r²SCAN run on CuAl₆ in C2/m, at 15 GPa finished: longest distance from Al to its first shell of neighbours = 2.725 Å, change in volume = -11.05 %
revPBE0 run on BaB₆ in Pm3̄m finished: volume = 11.1 Å³/atom; vs measured: volume = 11.11 Å³/atom (diffraction)
PBEsol0 run on Mg₄MnSe₄Te in I4̄ finished: calculated band gap = 3.58 eV
r²SCAN run on FrCrF₆ in R3̄m, AFM, alternating (101̄1) planes finished: density = 4.475 g/cm³, mean distance to the nearest neighbour = 1.951 Å
OFR2 run on NbRe3Se6Te2 in P3m1 finished: density of states within about 0.4 eV of the Fermi level = 0.778 states/eV per atom
DD-RSH-CAM run on ordered Hf₀.₂₅Zr₀.₇₅O₂ in I4̄2m, +1.5% (100) biaxial strain, out-of-plane dimension fixed finished: calculated band gap = 6.72 eV
r²SCAN run on Pb₃Sn₃Se₄Te₂ in C2/m, under +2.25% shear between [010] and [001] finished: energy relative to the unstrained cell = 0.836 meV/atom, shear stress = 0.394 GPa
evGW0@r2SCAN run on Ba2PbO2S2 in P21/m finished: calculated band gap = 2.51 eV
SOGGA run on Rb₂KHg₃Bi₂ in R3̄m finished: formation energy = -0.12 eV/atom
r²SCAN run on MoMg6 in Fm-3m finished: calculated band gap = 0.00 eV
LDA run on Cd₅HgSSe₅ in P3m1 finished: volume = 26.5 Å³/atom
LDA run on hexagonal Mn₅Ge₃ finished: net magnetic moment = 1.44 μB/atom; vs measured: net moment = 1.62 μB/atom (on a bulk sample)
rigid-ion Morse (force field) run on ilmenite-type MgGeO₃, uniaxial [11̄00] strain of -0.5% finished: energy relative to the unstrained cell = 0.235 meV/atom, uniaxial stress, positive in tension = -1.542 GPa
r²SCAN run on alpha-Zn₂V₂O₇ finished: volume = 13.2 Å³/atom; vs measured: Zn2V2O7 (C2/m): volume = 12.71 Å³/atom (diffraction)
TM run on Ta₂MoS₄Se₂ in P6̄m2, +1.5% (0001) biaxial strain finished: density of states within about 0.2 eV of the Fermi level = 0.594 states/eV per atom
r2SCAN+D3(BJ) run on C2N4O4Te3 in C2/c, +2.4% uniaxial strain along [010] finished: volume = 17.9 Å³/atom